Computed values

As measured, WCaO4 (I41/a) has a C33 of 128 GPa (single crystal, 293 K), a C44 of 35.2 GPa (1.5 K, ultrasound velocities) and a C66 of 47.7 GPa (4.2 K, ultrasound velocities). Within PBE0, scheelite WCaO4 is found to have a c33 of 124 GPa, a c44 of 31.0 GPa and a c66 of 39.0 GPa.
Within B3LYP, Zr5Sn3 (P63/mcm) is found to have a V/N of 23.3 Å³/atom.
In the lab, In2Na2GeSe6 (Cc) shows a volume of 28.33 Å³/atom (293 K, diffraction). In2Na2GeSe6 (Cc, No. 9) was studied in r2SCAN meta-GGA, where its V/N equals 29.3 Å³/atom.
In the lab, MoBr3 (phase not stated) shows a formation enthalpy of -283.7 kJ/mol, or -0.7351 eV/atom (298.15 K, equilibrium measurements). MoBr3 (Pmmn) was studied in HSE06+D3, where its ΔHf equals -0.72 eV atom⁻¹.
Experimentally, NaAsS2 (P21/c) has a band gap of 2.23 eV. Within optB88-vdW, NaAsS2 (P21/c) is found to have a calculated band-gap energy of 1.22 eV.
Experiment gives NaBr (Fm-3m) a highest zone-centre phonon of 135 cm⁻¹ (film, far-infrared transmission). NaCl-type NaBr was studied in PBE+D3 (remark: without LO-TO splitting), where its top zone-centre optical mode equals 146 cm^-1.
As measured, KBr (Fm-3m) has a band gap of 7.6 eV. Within HSE06 hybrid DFT, rock-salt KBr (Fm-3m, No. 225) is found to have a calculated band-gap energy of 5.52 eV.
When LuCoC2 (Amm2) is measured, a = 3.421, b = 4.488, c = 5.989 Å (295 K, powder X-ray diffraction, on the paper's own axes). Within vdW-DF2, LuCoC2 (Amm2) is found to have a lattice parameter along the a axis of 3.535 Å, a lattice constant b of 4.529 Å and a c of 6.121 Å.